Calculated properties

Q: What does PET-OMAD-S (machine-learned potential) give for tungsten oxide (WO$_3$) [No. 63]?
A: The cell volume per atom is 14.0 Å³ per atom.
In the lab, WO3 (P21/c) shows a volume of 13.24 Å³/atom (diffraction).

Q: What does r2SCAN+D4 give for Br substituting for S in wurtzite CdS [P63mc] (under +0.75% of biaxial strain in the (0001) plane, 1 in 18) (remark: doubtful: it includes the strain energy of another functional's geometry)?
A: The substitution energy E$_{sub}$ is 0.94 eV.

Q: What does LDA give for tin lead silicide (Sn$_2$PbSi) [No. 11]?
A: The N(E) within ~0.4 eV of E$_F$ is 0.137 states/eV per atom.

Task: estimate the MACE-MPA-0 (machine-learned potential) result for N$_{C}$ (next to 4 Si) in C5 Hf1 Si4 [No. 82] (site fraction 1/20).
Answer: substitution energy E$_{sub}$ -1.87 eV